DFT results

compound  symmetry  system  functional  result  experiment
CdZnIn<sub>4</sub>Se<sub>4</sub>S<sub>4</sub>  P-4, No. 81  -  r²SCAN+rVV10  bulk modulus K 37 GPa  -
CuSe2O7  C2/c  -  r²SCAN+U+rVV10  rigidity modulus 14 GPa; modulus of elasticity in tension 37 GPa  -
(0001)-oriented La<sub>2</sub>Lu<sub>3</sub>YMoSb<sub>2</sub> surface  P-6m2, No. 187  -  r²SCAN  E<sub>surf</sub> 1.13 J/m2  -
AgCr2F7  Pnma  -  r²SCAN  total magnetic moment per atom 0.00 μ_B/atom  -
Ba3Be2Si2  R-3m  -  rev-vdW-DF2  total magnetic moment per atom 0.00 μ_B/atom  -
Ba2Sr2NiFeMo2O12  R-3m  -  r²SCAN  volume per atom 12.6 A^3/atom  -
Zr8Sn2N7  P-3m1  (0001) surface  r²SCAN+rVV10  E<sub>surf</sub> 0.34 J/m2  -
gamma-MnO<sub>2</sub>  C2/m, No. 12  -  r²SCAN+U  largest site-resolved magnetic moment 2.60 Bohr magnetons; net magnetization 0.40 T; ferromagnetic stabilization energy relative to the lowest competing magnetic order -26 meV per magnetic atom  MnO2 (P42/mnm): ordered moment = 2.34 μB (for Mn)